Simulation summary

In experiments on undoped SiC (6H, P63mc), the band gap is 3.0 eV (indirect). N substituting for C (site 2 of 3) in 6H-SiC (P63mc) (4.17% N) was studied in DFT (PBE) (remark: doubtful), where its theoretical largest gap near E_F equals 1.366 eV. Within PET-OMat-S (machine-learned potential), InGaBP3 (P3m1) is found to have a frequency of the lowest Γ-point optical mode (negative values denote imaginary frequencies) of 47.95 cm^-1. The (11-20) facet of BaCCd2Te (P3m1) (t_film = 8.8 Å) was studied in HSE06 hybrid DFT, where its theoretical min. direct gap equals 1.200 eV. A nitrogen atom occupying a carbon lattice site (N_C) (site 3 of 10) in C2SiTi (Cm) (1 out of 20) was studied in DFT (PBEsol) (remark: doubtful: it includes the strain energy of another functional's geometry), where its substitutional energy equals -3.16 eV. Within DFT (PBEsol), the (110) facet of LiMnPd2 (Fm-3m) (t_film = 4.3 Å) (remark: doubtful) is found to have a near-Fermi-level density of states (DOS, window half-width ≈ 0.2 eV) of 0.433 states/eV per atom. Within r2SCAN meta-GGA, the (001) facet of β-sodium tetrahydridoborate (P42/nmc) (t_film = 11.6 Å) (remark: doubtful: it includes the strain energy of another functional's geometry) is found to have a specific surface energy of 0.18 J/m^2. In the lab, Co (Fm-3m) shows a Young's modulus of 199.7 GPa (β (fcc), 298 K) and a C11 of 225 GPa (298 K). In the lab, Co (P63/mmc) shows a shear modulus of 75 GPa. In the lab, Co (cubic close-packed (fcc), nanocrystalline, Fm-3m) shows an ordered moment of 1.8 μB (film, 21.6 nm, for Co, 300 K, SQUID magnetometry). β-cobalt metal was studied in DFT-LDA, where its near-Fermi-level density of states (DOS, window half-width ≈ 0.4 eV) equals 1.295 states/eV per atom, its spin polarization P close to the Fermi level equals -38.09 %, its largest on-site spin moment equals 1.571 μ_B, its Voigt–Reuss–Hill shear modulus equals 122.7 GPa, its VRH Young's modulus equals 319.9 GPa and its elastic modulus C11 equals 370.0 GPa. Within DFT (PBE), CdMg4O5 (Cm) is found to have a formation energy of -2.27 eV atom⁻¹. Within PBE0@PBE, the (010) surface of α-PbF2 (Pnma) (9.6 Å film) is found to have a valence band maximum below the vacuum level of 7.52 eV. A strontium atom occupying a calcium lattice site (Sr_Ca) in CaPd5 (P6/mmm) (biaxial ε_∥ = +1.6% on (0001), doping level 1/6) was studied in DFT (PBE) (remark: doubtful: it includes the strain energy of another functional's geometry), where its substitutional energy equals 0.07 eV. A (11-20) film of lithium gallium ditelluride (thickness t ≈ 11 Å (ordered-cell indices), Se substitution at the outermost Te sites) was studied in DFT (PBE), where its theoretical min. direct gap equals 0.732 eV. Within HSE06 hybrid DFT, the (010) facet of Br4KSc (Cmmm) (t_film = 21.2 Å) is found to have an electron affinity of 3.83 eV. Measurements on SnO2 (P42/mnm) find a band gap of 3.6 eV (n-type). The (0001) surface of SnO2 (P3121) (10.4 Å film) was studied in PBE0@PBE, where its theoretical min. direct gap equals 4.076 eV. The (11-20) facet of As2BGa2Sb (P3m1) (t_film = 7.8 Å) was studied in HSEsol, where its theoretical E_g equals 1.27 eV. Within DFT (PBE), a nickel atom occupying a silicon lattice site (Ni_Si) (next to 1 Mo, 5 Si and 4 W) in MoSi8W3 (Pmmm) (1 out of 16) is found to have a substitutional energy of 1.35 eV. Within r2SCAN meta-GGA, the (010) surface of Na3PN2O6 (Imm2) (5.2 Å film) is found to have a mean distance to the closest neighbouring atom of 1.595 angstrom, a slab thickness d between the centres of the outermost atoms of 3.500 angstrom and a closest atom–atom distance of 1.266 angstrom.